Q: What does PBEsol give for In1 N4 Sc2 Y1 in P2/m, monoclinic?
A: The effective mass of electrons is 0.27 m0.

Task: estimate the rigid-ion Morse (force field) result for ZnSiO3 in C2/m (+1% uniaxial strain along [010]) (remark: doubtful: it relaxed to a cell whose proportions differ from the given one's by over 8%).
Answer: atomic volume 10.8 Å^3/atom
Measurements on unstrained ZnSiO3 (C2/c) find a volume of 11.05 Å³/atom (diffraction).

Q: What does r2SCAN+rVV10 give for Co3 O6 Pd1 Pt2 in C2/m, monoclinic (at 16 gigapascals)?
A: The atomic volume is 9.6 Å^3/atom.

Q: What does rev-vdW-DF2 give for Cr1 Mn1 P2 S6 in C2, monoclinic?
A: The unit-cell parameter a is 5.897 Å, the lattice parameter b is 10.21 Å, the c is 6.559 Å, the ρ is 3.180 g cm⁻³, the ⟨d_NN⟩ is 2.151 Å and the conventional unit-cell parameter β is 107.2 degrees.

Task: estimate the PBE result for ordered In0.75Al0.25As0.75Sb0.25 in R3m, rhombohedral (remark: doubtful: it includes the strain energy of another functional's geometry).
Answer: E_f -0.20 eV per atom

Task: estimate the PBE result for Cs2 Cu2 Se4 Ti1 in P42/mcm, tetragonal (at 0.5 gigapascals).
Answer: effective mass of electrons 0.81 m0

Q: What does MACE-MPA-0 (machine-learned potential) give for Cd1 Cu2 Ge1 O4 in P-3m1, trigonal?
A: The compression modulus is 99 GPa.

Q: What does TPSS give for ordered Ge0.25Si0.75O2 in Cmmm, orthorhombic (ε_biax = -1.6% in the (001) plane)?
A: The atomic volume is 8.2 Å^3/atom.

Q: What does LDA give for InVTe4 in P2/m (remark: doubtful: it includes the strain energy of another functional's geometry)?
A: The E_f is -0.18 eV per atom.

Task: estimate the rSCAN result for rock-salt cadmium(II) telluride (ε_biax = -3% in the (001) plane).
Answer: density of electronic states g(E) within roughly 0.2 eV on either side of the Fermi level 0.309 states/eV per atom, ⟨v_F⟩ 5.578 10⁵ m/s, total energy per atom referenced to zero strain 16.83 meV/atom and average in-plane normal stress (+ tensile, − compressive) -3.447 GPa

Task: estimate the TPSS result for C1 O8 Si2 Sn1 in Pm, monoclinic (remark: doubtful: it includes the strain energy of another functional's geometry).
Answer: E_f -1.59 eV per atom

Q: What does MACE-MPA-0 (machine-learned potential) give for rock-salt LiCl in Fm-3m (+4.5% biaxial strain in the (110) plane, other dimensions held)?
A: The total energy per atom referenced to zero strain is 18.08 meV/atom and the average in-plane normal stress (+ tensile, − compressive) is 3.197 GPa.

Task: estimate the vdW-DF2 result for ordered W0.5Mo0.5O3 in Pmma, orthorhombic (Pmma ordering, 67% unlike pairs).
Answer: atomic volume 14.9 Å^3/atom

Task: estimate the PBE result for cubic perovskite lanthanum aluminium oxide (ε_biax = +1.6% in the (001) plane).
Answer: total energy per atom referenced to zero strain 5.621 meV/atom and average in-plane normal stress (+ tensile, − compressive) 5.322 GPa

Task: estimate the HSE06@PBE result for trilithium bismuthide in P63/mmc, hexagonal (ε = +2.4% along [11-20], all other strain components zero).
Answer: theoretical energy band gap 0.84 eV
Experiment gives unstrained Li3Bi (Fm-3m) a band gap of 0.7 eV (thermal gap).

Q: What does PBE give for Bi1 Na2 O6 P1 in R-3, rhombohedral?
A: The effective mass of electrons is 2.41 m0.

Task: estimate the CHGNet 0.3.0 (machine-learned potential) result for Si2CGe in Cm (-2% biaxial strain in the (010) plane) (remark: doubtful: it relaxed to a cell whose proportions differ from the given one's by over 8%).
Answer: atomic volume 14.5 Å^3/atom

Task: estimate the AM05 result for ordered Hf0.5Zr0.5C in R-3m, rhombohedral (at 10 gigapascals).
Answer: density of electronic states g(E) within roughly 0.2 eV on either side of the Fermi level 0.148 states/eV per atom

Task: estimate the revPBE+D3(BJ) result for MgSiO3 in C2/m.
Answer: E_f -2.73 eV per atom
As measured, MgSiO3 (Pbca) has a formation enthalpy of -1546 kJ/mol (298 K).

Q: What does PBEsol give for GaAl3N4 in P-4m2 (-2.4% biaxial strain in the (110) plane)?
A: The effective mass of electrons is 0.37 m0.

Task: estimate the CHGNet 0.3.0 (machine-learned potential) result for Ba1 P2 Pd2 in P4/mmm, tetragonal.
Answer: atomic volume 21.7 Å^3/atom

Q: What does PBEsol give for Ag1 Cu3 In2 in Amm2, orthorhombic ((001) plane strained biaxially by +2.4%, remaining dimensions unchanged)?
A: The ⟨d_NN⟩ is 2.690 Å, the minimum distance from Ag to its nearest neighbors is 2.656 Å and the maximum first-shell bond length around silver is 3.326 Å.

Q: What does LAK give for HfZrN2 in P4/mmm (-2% uniaxial strain along [100])?
A: The theoretical energy band gap is 0.00 eV.

Q: What does PBE give for dilithium oxide in Fm-3m, cubic (ε_biax = -0.8% in the (111) plane)?
A: The atomic volume is 8.2 Å^3/atom.
In the lab, unstrained Li2O (Fm-3m) shows a volume of 8.18 Å³/atom (diffraction).